Calculated properties

[sX-LDA] dilithium tungstate(IV), (001) surface plane, 12.5-Å-thick slab: ionization energy = 8.60 eV
[r2SCAN meta-GGA] BaZrO3 in R-3c, (11-20) surface, 5.9 Å film: ionization energy = 4.94 eV
[SCAN+rVV10] RbCaF₃ (rubidium calcium trifluoride) in No. 127, (101) surface plane, 14.5-Å-thick slab: ionization energy = 7.83 eV
[DFT-LDA] CuAlSe₂ (copper aluminum selenide) in No. 84, (101) surface plane, 4.2-Å-thick slab: ionization energy = 5.26 eV
[r2SCAN meta-GGA] O6 Pd2 Zr1(112̄0) surface in No. 162, 5.1-Å-thick slab: ionization energy = 7.06 eV
[HSE06 hybrid DFT] F1 H2 K3(100) surface in No. 71, 9.7-Å-thick slab: ionization energy = 4.14 eV
[HSE06 hybrid DFT] Al1 Ga1 In1 P3(110) surface in No. 36, 7.7-Å-thick slab: ionization energy = 6.00 eV
[HLE17] ZrRhAs in F-43m, (110) surface, 4.3 Å film: ionization energy = 4.61 eV
[HISS] Cl5 Fr2 O1 Ta1(100) surface in No. 107, 10.6-Å-thick slab: ionization energy = 8.13 eV
[HSE12s+SOC] As1 Sb2 Se2 in No. 12, 2D sheet, 2-layer slab: ionization energy = 4.59 eV
[DFT (PBEsol)] CdC4N2H4Cl2 in C2/m, (100) surface, 11.5 Å film: ionization energy = 6.42 eV
[HSE06+D3] ZrSe2 in P63mc, sheet, 4 layers (remark: doubtful): ionization energy = 6.18 eV; vs expt.: ZrSe2 (P-3m1): ionisation energy 6.12 eV (single crystal, (001) face, photoemission)
[DFT-LDA] I6 Rb2 Re1(111) surface in No. 225, 6.5-Å-thick slab (remark: not the ground state): ionization energy = 5.52 eV
[mTASK] Cl1 Co1 F1 in No. 11, 2D sheet, 2-layer slab: ionization energy = 6.40 eV
[DFT (PBEsol)] CdSiN2 in I-42d, (110) surface, 16.9 Å film: ionization energy = 5.71 eV
[PBEsol+D3] Ca3SiO4Br2 in P-1, (110) surface, 8.8 Å film: ionization energy = 5.68 eV
[HSEsol] PbTe2 in Pa-3, (001) surface, 11.4 Å film: ionization energy = 4.59 eV
[r2SCAN meta-GGA] Ge1 O8 Ti2 Zr1(100) surface in No. 35, 9.7-Å-thick slab: ionization energy = 7.72 eV
[r²SCAN+D3(BJ)] Hf2 S4 Se2 Zr1 in No. 5, 2D sheet, 2-layer slab: ionization energy = 6.40 eV
[HLE16] Mn1 O6 Pb1 Te1(112̄0) surface in No. 149, 5.1-Å-thick slab (remark: not the ground state): ionization energy = 8.31 eV
[MS2] pyrite-type ruthenium(IV) sulfide(110) surface in No. 205, 7.9-Å-thick slab: ionization energy = 4.87 eV
[HSE06 hybrid DFT] vacancy-ordered double perovskite cesium hexabromotellurate(IV) in No. 225, (111) surface plane, 12.6-Å-thick slab: ionization energy = 6.41 eV
[r²SCAN+D3(BJ)] Mg3 O4 Zn1(010) surface in No. 8, 8.2-Å-thick slab: ionization energy = 5.72 eV
[HSE06 hybrid DFT] Br2 Cl4 Pd1 Tl2(101) surface in No. 139, 11.3-Å-thick slab: ionization energy = 7.48 eV